Computed values

With PET-OMAD-S (machine-learned potential), we obtain for Al₃BN₂P₂ (P-4m2) an elastic constant C44 of 105.3 GPa, a Voigt-Reuss-Hill Poisson ratio ν_VRH of 0.286, an estimated Vickers hardness (empirical correlation) of 11.00 GPa, a polycrystalline longitudinal sound velocity of 9.088 km s⁻¹, a vt (polycrystal) of 4.974 km s⁻¹ and a Debye temperature derived from elastic moduli of 705.8 K. Calculations on BaPt₂Cu₃ (P6/mmm) with WC yield a mean density of states in a window of roughly ±0.2 eV centred on EF of 0.351 states/eV per atom. With r²SCAN, we obtain for Pb₂FeNbO₆ (Fm-3m) (remark: not the ground state) a max. Γ phonon freq. (computed cell) of 812.1 cm-1. Calculations on Te₄AsP₃Se₂ (Cm) with B1WC (remark: doubtful: it includes the strain energy of another functional's geometry) yield a ΔH_mix relative to Te₂As₂Se (R-3m) and Te₂P₂Se (R-3m) of 3.332 meV/atom. With LDA+U, we obtain for MgZnCd₂Te₄ (Pm) a compression modulus of 45 GPa. With rSCAN, we obtain for Hf₂CN (P6₃/mmc) a mean density of states in a window of roughly ±0.2 eV centred on EF of 0.319 states/eV per atom. Calculations on Zr₃Te₂S₂Se₂ (Cm) with r²SCAN (remark: doubtful: it includes the strain energy of another functional's geometry) yield an enthalpy of formation of -1.47 eV atom⁻¹. With r²SCAN, we obtain for Ge₃Sb₄ (Fd-3m) a mean density of states in a window of roughly ±0.4 eV centred on EF of 0.660 states/eV per atom. With r²SCAN, we obtain for Hf2TiVN2 (Pm) a cell volume per atom of 13.3 Å^3/atom. With HSE06, we obtain for ScYS₃ (R3c) a calculated electronic band gap of 3.01 eV. Calculations on YZr₂NbO₈ (I-4) with PBEsol (remark: doubtful) yield a mh* (harmonic average over directions) of 1.834 m_e. Calculations on rock-salt PbSe (Fm-3m) with GW (G0W0 from HSE06) yield a calculated minimum vertical band gap of 0.937 eV. As measured, PbSe (Fm-3m) has a smallest direct gap of 0.29 eV (rocksalt, 300 K). Calculations on Na₂CuAsS₄ (I-42m) with TASK yield an electron effective mass of 0.65 m_e. With AM05, we obtain for LiAgSc₂S₄ (I-4) a calculated minimum vertical band gap of 2.467 eV. With TM, we obtain for InAl₃P₃As (Pmm2) (+1.5% biaxial strain in (001), no Poisson relaxation) a calculated electronic band gap of 1.46 eV. Calculations on SrCO3 (R3m) (-1% uniaxial strain along [1-100]) with HSE06 (remark: without LO-TO splitting) yield an ω_max(Γ) of 1489 cm-1. Experimentally, unstrained SrCO3 (Pnma) has a highest zone-centre phonon of 1546 cm⁻¹ (298 K, Raman spectroscopy).